First-principles data

O'3-sodium nickel oxide in C2/m by r²SCANh -> mean atomic volume 9.7 Å3/atom [measured: volume = 9.98 Å³/atom (diffraction)]
tetragonal Zr$_4$NiZn in I422 by r2SCAN -> mean atomic volume 19.1 Å3/atom
rhombohedral ZnAl$_{10}$O$_{16}$ in R3m by r2SCAN -> mean atomic volume 9.3 Å3/atom
orthorhombic BaCdGeTe$_4$ in Ama2 by r²SCAN+rVV10 -> mean atomic volume 36.5 Å3/atom
PbNbO3 in Imma by r2SCAN -> mean atomic volume 13.3 Å3/atom
LuFeC2 in Amm2 by r2SCAN -> mean atomic volume 11.6 Å3/atom
L12 FePt3 in Pm-3m by r2SCAN -> mean atomic volume 14.7 Å3/atom [measured: volume = 14.42 Å³/atom (diffraction)]
MgZnTeS in P3m1 by r²SCAN+rVV10 -> mean atomic volume 25.5 Å3/atom
Li4Ta3NbO12 in R3 by r²SCANh -> mean atomic volume 10.4 Å3/atom
BaMg3GeN4 in P-1 by r2SCAN -> mean atomic volume 13.6 Å3/atom
cubic MgCd$_7$O$_8$ in Fm$\bar{3}$m by HSE06 -> mean atomic volume 12.6 Å3/atom
Ag2SiTe2Se in Cmc21 by r²SCAN+rVV10 -> mean atomic volume 27.9 Å3/atom
orthorhombic Mn$_2$CoGe in Imm2 by r2SCAN -> mean atomic volume 13.1 Å3/atom
rhombohedral Sc$_3$TaN$_4$ in R$\bar{3}$m by r2SCAN -> mean atomic volume 11.1 Å3/atom
rhombohedral CaBi$_2$Te$_4$ in R$\bar{3}$m by HSEsol -> mean atomic volume 33.6 Å3/atom
orthorhombic Na$_3$Ba$_2$Cu$_2$ in Cmmm by rev-vdW-DF2 -> mean atomic volume 34.4 Å3/atom